Na2Tb2ThCl12 (P1); r2SCAN+rVV10; average volume per atom 23.3 A^3/atom
TlBiO2(NO3)2 (Pba2); r2SCAN+rVV10; average volume per atom 11.8 A^3/atom
Li2PbCl6 (C2/m); r2SCAN+rVV10; average volume per atom 23.3 A^3/atom
ErBiGeO5 (Pbca); r2SCAN; average volume per atom 13.8 A^3/atom [measured: volume = 13.86 Å³/atom (diffraction)]